Calculated properties

formula & symmetry & system & functional & remark & result & experimental value \\
\hline
Al$_2$W$_3$ & #12 & same cell size and shape as Ti$_2$W$_3$ & PW91 & - & density of states within about 0.2 eV of the Fermi energy 0.402 states/eV per atom & - \\
B$_3$COs$_2$ & #31 & - & LDA & - & density of states within about 0.4 eV of the Fermi energy 0.376 states/eV per atom & - \\
ordered Cd$_{0.5}$Zn$_{0.5}$S & #156 & biaxially strained by -4.5% in the (0001) plane & PBE & - & lattice constant a 3.826 angstrom; lattice parameter c 20.50 angstrom; ρ$_{calc}$ 4.637 g/cc; mean nearest-neighbor separation 2.391 angstrom; distance from sulfur to the closest atom in its first coordination shell 2.327 angstrom; largest S–ligand distance in the first coordination shell 2.528 angstrom & - \\
Br$_3$Cl$_3$MoNa$_2$ & #160 & - & AM05 & - & magnetic moment per atom 0.22 μB per atom & - \\
Mo$_2$Nb$_2$S$_5$Se$_3$ & - & atomically thin sheet & PW91 & doubtful & E$_{vac}$ − E$_F$ 5.85 eV & - \\
ordered In$_{0.75}$Ga$_{0.25}$P & #215 & - & r²SCAN+D3(BJ) & - & calculated minimum direct band gap 1.300 eV & In0.75Ga0.25P (P63mc): band gap = 1.6 eV (nanostructure, 10 K, photoluminescence assigned to band-to-band emission) \\
MgZnGe2O6 & R3 & -1.6% uniaxial strain along [11-20] & PBE+D3(BJ) & - & cell volume per atom 10.1 Å^3/atom & - \\
C$_2$FeNiO$_6$ & #148 & - & RPBE & not the ground state; doubtful: it includes the strain energy of another functional's geometry & heat of formation -1.12 eV per atom & - \\
FeGe$_4$Mn$_3$ & #146 & pressurized to 2 GPa & PBE & - & density of states within about 0.2 eV of the Fermi energy 0.524 states/eV per atom; spin polarisation of the electronic states near the Fermi level -51.84 %; largest atomic spin magnetic moment 2.024 μ_B & - \\
GdRu$_2$Si$_2$ & #139 & - & PBEsol & - & density of states within about 0.2 eV of the Fermi energy 0.541 states/eV per atom; spin polarisation of the electronic states near the Fermi level -10.86 %; largest atomic spin magnetic moment 6.813 μ_B & ordered moment = 6.98 μB (for Gd, at 5 K, by neutron diffraction, on a powder) \\
Ag$_2$CoCu & #160 & -1% [0001] uniaxial strain & LDA & - & density of states within about 0.2 eV of the Fermi energy 0.788 states/eV per atom; ⟨v$_F$⟩ 3.876 10⁵ m/s; spin polarisation of the electronic states near the Fermi level -61.27 %; largest atomic spin magnetic moment 1.536 μ_B; strain energy 0.887 meV/atom; applied uniaxial stress (σ > 0 for tension) -2.174 GPa & - \\
MoN$_2$V & #187 & same cell size and shape as TiMoN$_2$ & PBEsol & without LO-TO splitting & top zone-centre optical mode 576 cm^-1 & - \\
trigonal Se & P3221 & at 2 GPa & PBE+D3(BJ) & doubtful: the gap is so narrow that the bands may be inverted & orientationally averaged effective hole mass (harmonic average) 0.132 m_e & Se (trigonal, P3121) at ambient pressure: hole mass = 1.4 m_e (density-of-states) \\
MgSe$_2$Sr & #166 & - & PBEsol & - & elastic stiffness c13 35.47 GPa; elastic stiffness c33 94.01 GPa; elastic stiffness c44 35.04 GPa & - \\
rock-salt TiN & Fm-3m & +3% biaxial strain in the (001) plane & LDA & without LO-TO splitting & top zone-centre optical mode 579 cm^-1 & - \\
Cu$_2$H$_2$OS & #6 & - & PBE & without LO-TO splitting & top zone-centre optical mode 3607 cm^-1 & - \\
tetragonal silver gallium sulfide & - & - & BLYP & - & calculated minimum direct band gap 0.725 eV & band gap = 2.73 eV \\
RbTlMnO4 & P1 & - & PBE+U & - & heat of formation -1.47 eV per atom & - \\
Na3LiI4 & R-3m & - & PBE+D3(BJ) & without LO-TO splitting & top zone-centre optical mode 284 cm^-1 & - \\
N$_2$OSiTi & #9 & biaxially strained by +1.2% in the (001) plane & PBEsol & without LO-TO splitting & top zone-centre optical mode 930 cm^-1 & - \\
ordered AgCl$_{0.5}$Br$_{0.5}$ & #38 & - & PBEsol & - & heat of formation -0.37 eV per atom & - \\
potassium niobate & #221 & biaxially strained by +0.75% in the (001) plane & GW (G₀W₀@PBEsol) & - & calculated minimum direct band gap 3.248 eV & - \\
Ca$_2$F$_6$OV & #9 & - & PBE+U & - & magnetic moment per atom 0.10 μB per atom & - \\
C$_2$Mo$_3$Si & #194 & - & r2SCAN & - & heat of formation -0.03 eV per atom & - \\
C$_5$VZr$_4$ & #166 & - & PET-MAD-S 1.6 (machine-learned potential) & - & isotropic shear modulus μ (Hill approximation) 159.3 GPa; Young's modulus (Voigt–Reuss–Hill average) 383.9 GPa; elastic stiffness c11 423.5 GPa; elastic stiffness c12 120.7 GPa; elastic stiffness c13 110.5 GPa; elastic stiffness c33 423.1 GPa & - \\
ordered CdS$_{0.5}$Se$_{0.5}$ & #156 & pressurized to 1.5 GPa & PBEsol & - & lattice constant a 4.180 angstrom; lattice parameter c 6.829 angstrom; ρ$_{calc}$ 5.397 g/cc; mean nearest-neighbor separation 2.534 angstrom; distance from selenium to the closest atom in its first coordination shell 2.593 angstrom; largest Se–ligand distance in the first coordination shell 2.620 angstrom & - \\
HfHg$_2$MgSe$_4$ & #164 & - & PET-OMat-S (machine-learned potential) & - & cell volume per atom 27.7 Å^3/atom & - \\
BiSb$_3$Te$_6$ & - & atomically thin sheet & LDA & - & electron band mass 0.09 m_e & - \\
PbZrO2Br2 & P4mm & - & PBE+D3(BJ) & - & lattice constant a 3.761 angstrom; lattice parameter c 8.680 angstrom; ρ$_{calc}$ 6.630 g/cc; mean nearest-neighbor separation 2.505 angstrom & - \\
phenacite-type germanium nitride & - & -0.8% [0001] uniaxial strain & HSE06@PBE & - & calculated minimum direct band gap 3.281 eV & - \\
O$_6$PbSnTi$_2$ & #123 & - & MACE-MPA-0+D3(BJ) (machine-learned potential) & without LO-TO splitting & top zone-centre optical mode 741 cm^-1 & - \\
antiferrodistortive strontium titanate & - & +2% [001] uniaxial strain & rigid-ion Morse (force field) & doubtful & cell volume per atom 12.2 Å^3/atom & unstrained SrTiO3 (I4/mcm): volume = 11.84 Å³/atom (diffraction) \\